When orthorhombic Ti2Hf2CN2 (Imm2) is calculated with DFT (PBEsol), the Debye temperature derived from elastic moduli is 534.3 K.
When MgCdGe2As4 (I-4) (-1% uniaxial strain along [100]) is calculated with mTASK, the calculated E_gap is 1.4 eV.
When Mg5Se2Te3 (I-4m2) (+0.8% uniaxial strain along [001]) is calculated with hybrid DFT (HSE06), the calculated Eg^dir is 3.016 eV.
We ran r2SCANh on YPdP (F-43m) and found that its calculated Eg^dir is 1.560 eV.
We ran hybrid DFT (HSE06) on monoclinic ZnMgO2 (C2/m) (-2% uniaxial strain along [010]) and found that its calculated E_gap is 4.0 eV. As measured, Mg0.5Zn0.5O (alloy) has a band gap of 4.5 eV (film).
When Y2ZrO5 (Cmcm) is calculated with DFT (PBEsol), the heat of formation is -3.5 eV per atom.
When rhombohedral K3SbSe3 (R3m) (on the lattice of K3SbTe3) is calculated with DFT (r2SCAN), the lowest q = 0 optical phonon frequency ν_opt (minus sign if imaginary) is 41.94 cm^-1, the ε∞ (isotropic average) is 3.686, the n_avg (long-wavelength limit, mean over directions) is 1.920 and the ne − no is -0.210.
When monoclinic Ti2Nb2CN3 (Pm) is calculated with r2SCAN+D3(BJ)-ATM, the calculated E_gap is 0.0 eV.
We ran rVV10 on trigonal NiRe2O8 (nickel(II) perrhenate) (P-3m1) (+3% biaxial strain in the (0001) plane) and found that its V/N is 15 Å³ per atom.
When orthorhombic Rh5W3 (Amm2) (at 3 GPa) is calculated with DFT (r2SCAN), the lattice parameter a is 4.377 Å, the b-axis length is 5.448 Å, the c-axis lattice parameter is 9.535 Å, the ρ is 15.57 g/cm^3, the ⟨dNN⟩ is 2.688 Å and the minimum first-shell distance around W is 2.683 Å.
When BiPO4 (Cmcm) is calculated with r2SCAN+D4 (remark: without LO-TO splitting), the top zone-centre optical mode is 1059 cm^-1. In the lab, BiPO4 (P21/c) shows a highest zone-centre phonon of 1076 cm⁻¹ (FTIR of powder).
When BaSrPtGe (R3m) is calculated with OFR2, the heat of formation is -0.7 eV per atom.
We ran DFT (PBEsol) on monoclinic Na2KGd3S6 (C2/m) and found that its harmonic average of the effective mass of holes over crystal directions is 0.489 mₑ, its G_VRH is 28.37 GPa, its Hill Young's modulus EH is 70.49 GPa, its largest local spin magnetic moment μ_spin is 6.922 Bohr magnetons, its Poisson's ratio νH in the Hill approximation is 0.242 and its longitudinal wave velocity of the polycrystalline aggregate is 4.371 km s⁻¹.
When theta-aluminum(III) oxide (+2% biaxial strain in the (001) plane, other dimensions held) is calculated with DFT (r2SCAN), the ⟨dNN⟩ is 1.801 Å, the minimum first-shell distance around Al is 1.764 Å and the maximum first-shell bond length around aluminum is 2.035 Å.
When rhombohedral ZnFr4P2 (R-3m) is calculated with rVV10 (remark: without LO-TO splitting), the top zone-centre optical mode is 385 cm^-1.
When trigonal Mg2Ag2Sr3P4 (P-3m1) is calculated with DFT (r2SCAN) (remark: without LO-TO splitting), the top zone-centre optical mode is 345 cm^-1.
We ran DFT (PBEsol) on half-Heusler SnAlLi and found that its G_VRH is 32.90 GPa, its Hill Young's modulus EH is 80.25 GPa, its C11 is 81.00 GPa, its C12 is 31.02 GPa, its C44 is 39.55 GPa and its Poisson's ratio νH in the Hill approximation is 0.220.
We ran hybrid DFT (HSE06) on cubic Cu4PdSb (F-43m) (at 4 GPa) (remark: without LO-TO splitting) and found that its top zone-centre optical mode is 332 cm^-1.
When CuBS2 (I-42d) (+1.5% biaxial strain in the (100) plane) is calculated with r2SCAN-L, the energy difference ΔE with respect to the unstrained lattice is 3.183 meV atom⁻¹ and the average in-plane stress (σxx + σyy)/2 (tensile > 0) is 2.574 GPa.
We ran DFT (PBEsol) on rhombohedral CrV3Ti2 (R-3m) and found that its K0 is 173 GPa.
When AlBN2 (P-4m2) (-1.5% uniaxial strain along [100]) is calculated with SCAN+rVV10, the V/N is 8 Å³ per atom.
We ran DFT (r2SCAN) on Pd4In3GaSn4 (P-43m) and found that its ρ is 8.416 g/cm^3, its ⟨dNN⟩ is 2.736 Å, its lattice parameter a is 6.378 Å, its average distance from In to its 4 nearest neighbors is 2.789 Å and its average distance from Ga to its 4 nearest neighbors is 2.682 Å.
We ran evGW0@r2SCAN on CaHgBr2 (R-3m) and found that its calculated E_gap is 5.7 eV.
When Mg5S4Te (I-4m2) (+0.75% biaxial strain in the (001) plane) is calculated with DFT (PBEsol), the V/N is 24 Å³ per atom.
When trigonal CdPbSSe (P3m1) is calculated with TM, the harmonic average of the effective mass of holes over crystal directions is 0.803 mₑ.
We ran hybrid DFT (HSE06) on NaScSSe (P3m1) and found that its calculated Eg^dir is 3.362 eV.
When tetragonal FePdOTe (P4/nmm) is calculated with DFT (r2SCAN) (remark: doubtful: it relaxed to a cell whose proportions differ from the given one's by over 8%), the V/N is 17 Å³ per atom.
When hexagonal CdS (cadmium monosulfide) (P63mc) (at 10 GPa) is calculated with WC, the V/N is 22 Å³ per atom. Measurements on CdS (F-43m) at ambient pressure find a volume of 24.81 Å³/atom (diffraction).
We ran DFT (r2SCAN) on tetragonal AlB2P2As (I-4m2) (remark: without LO-TO splitting) and found that its top zone-centre optical mode is 703 cm^-1.
We ran PBEsol+DMFT on rhombohedral TiAl2MgO6 (R3) (-1.2% uniaxial strain along [0001]) and found that its largest long-lived d-shell local moment in the paramagnetic state is 0.000 Bohr magnetons and its maximum equal-time d-shell moment is 1.156 Bohr magnetons.
We ran DFT (PBEsol) on Sr2ZnSeO6 (Fm-3m) and found that its K0 is 144 GPa.
When tetragonal Ir3Fe (P4/mmm) (+1.2% biaxial strain in the (110) plane) is calculated with DFT (LDA), the electronic DOS in a window of about ±0.4 eV centered on the Fermi energy is 1.116 states/eV per atom and the largest local spin magnetic moment μ_spin is 2.304 Bohr magnetons.